First-principles data

Crystal	Symmetry	Theory	Remark	Cell volume per atom [Å3/atom]	observed
MgZn₂SeTe₂	Imm2, orthorhombic	DFT-PBEsol	-	27.5	-
Nb₂W₂S₃Se₄Te	Cm, monoclinic	GFN1-xTB (tight binding)	-	17.7	-
AlIn₂GaN₂As₂	P2, monoclinic	MACE-MPA-0 (machine-learned potential)	-	18.8	-
Co₂AgPd	P2/m, monoclinic	DFT-PBEsol	-	13.2	-
ZrTiSi₄	Amm2, orthorhombic	DFT (r2SCAN)	-	15.5	-
MgCdS₂	P3m1, trigonal	MACE-MPA-0 (machine-learned potential)	-	24.7	-
MnRh₂O₄	Fd-3m, cubic	DFT-PBE	not the ground state	11.6	-
Sr₃CaHf₂Sn₂O₁₂	P-4, tetragonal	MACE-MPA-0 (machine-learned potential)	-	13.6	-
La₃Sc	P6₃/mmc, hexagonal	PET-OMat-S (machine-learned potential)	-	34.4	-
orthorhombic NiGe	Pnma	MACE-MPA-0 (machine-learned potential)	-	13.7	volume = 13.40 Å³/atom (diffraction)
InAlO₃	Cm, monoclinic	DFT-PBE	-	11.7	-
AgLiCl₂	R-3m, rhombohedral	MACE-MPA-0 (machine-learned potential)	-	19.7	-
K₂NaTaNb₂O₉	Pm, monoclinic	DFT-PBE	-	13.1	-
Li₂PdGa	F-43m, cubic	PET-MAD-S 1.6 (machine-learned potential)	-	13.8	-
pyrite-type palladium diselenide	-	DFT-PBEsol	-	19.4	PdSe2 (Pbca): volume = 21.20 Å³/atom (diffraction)
Au2P3	C2/m	DFT (r2SCAN)	-	19.2	volume = 18.77 Å³/atom (diffraction)
NbSnS2Se2	Cm	rev-vdW-DF2	-	23.9	-
SrPbZrNbO6	P2/m	DFT-PBEsol	-	13.4	-
Ti₂NBr	P-6m2, hexagonal	DFT-PBE	-	13.8	-
WSn₂	P6₂22, hexagonal	DFT (LDA)	-	18.7	-
CaZnF₄	P4/mmm, tetragonal	SevenNet-0 (machine-learned potential)	-	12.4	CaZnF4 (I41/a): volume = 13.00 Å³/atom (diffraction)
Zr₂NbCN₂	Imm2, orthorhombic	SevenNet-l3i5 (machine-learned potential)	-	12.1	-
KY₂CuS₄	Cmcm, orthorhombic	DFT-PBEsol	-	21.9	volume = 22.50 Å³/atom (diffraction)
Cd₄Hg₂Se₅S	P3m1, trigonal	DFT-PBE	-	29.5	-
InBiSb₆Te₁₂	Pm, monoclinic	PBE+D3(BJ)	-	31.5	-
hcp rhodium	-	PET-MAD-S 1.6 (machine-learned potential)	-	13.8	Rh (Fm-3m): volume = 13.75 Å³/atom (diffraction)
dicesium trisulfide (Cs₂S₃)	Cmc2₁, orthorhombic	PET-MAD-S 1.6 (machine-learned potential)	-	34.8	volume = 34.21 Å³/atom (diffraction)
InGa2N3	Cmc21	DFT-PBEsol	-	12.6	-
tin dioxide (SnO₂)	P3₁21, trigonal	SevenNet-l3i5 (machine-learned potential)	-	18.0	SnO2 (P42/mnm): volume = 11.92 Å³/atom (diffraction)
Ti8CN3	C222	DFT-PBEsol	-	12.5	-
CdZnSeTe	R3m, rhombohedral	DFT-PBEsol	-	27.9	-
bismuth sulfide (Bi₂S₃)	C2/m, monoclinic	PBE+D3(BJ)	-	25.5	Bi2S3 (Pnma): volume = 25.36 Å³/atom (diffraction)